Simulation summary

PET-MAD-S 1.6 (machine-learned potential) run on PbBaTe2 (space group #160) finished: volume = 39.1 Å³ per atom
r2SCAN run on Mo2ZrHfSi2 (space group #107) finished: volume = 17.0 Å³ per atom
PET-OMat-S (machine-learned potential) run on Cu2AgPt (space group #10) finished: volume = 14.4 Å³ per atom
PBEsol run on CdAuCsSe2 (space group #67) finished: volume = 29.9 Å³ per atom
PBEsol run on SnHgCuNaS4 (space group #82) finished: volume = 23.4 Å³ per atom
HSEsol run on ScCsTe2 (space group #194) finished: volume = 34.6 Å³ per atom
r2SCAN run on ordered Mg0.5Zn0.5O (space group #65), +1% (001) biaxial strain finished: volume = 12.5 Å³ per atom
MACE-MPA-0+D3(BJ) (machine-learned potential) run on Zn3Mg2STe4 (space group #160), +1.5% (11-20) biaxial strain finished: volume = 28.8 Å³ per atom
HSE06+D3(BJ) run on Sn3TeSe5 (space group #156) finished: volume = 25.5 Å³ per atom
r2SCAN+SOC run on CdCaO2 (space group #123) finished: volume = 13.5 Å³ per atom
r2SCAN run on Pt3La2Si (space group #25) finished: volume = 22.4 Å³ per atom
Tersoff (force field) run on BeO (space group Pm-3n), at 10 GPa finished: volume = 9.2 Å³ per atom [measured: BeO (P63mc) at ambient pressure: volume = 6.90 Å³/atom (diffraction)]